First-principles data

crystal; symmetry; theory; atomic volume [Å3/atom]; lab value
orthorhombic C2 Si1 V4; Cmcm; r²SCAN; 10.8; -
rhombohedral B2 Cs2 O6 Zr1; R-3m; r²SCAN; 16.0; -
tetragonal Ge1 In4 La3; I4/mcm; r2SCAN+rVV10; 28.2; -
LiSrP; P63/mmc; r2SCAN+rVV10; 22.0; -
BaBi3; C2/m; r²SCAN; 38.4; -
orthorhombic Au1 Ge4 K3; Pmmn; r2SCAN+rVV10; 29.6; volume 30.13 Å³/atom (diffraction)
orthorhombic Al8 Li1 Mn2; Pbam; r²SCAN; 16.4; -
orthorhombic N2 Sn1 Zn1; Pmc21; r²SCAN; 13.4; -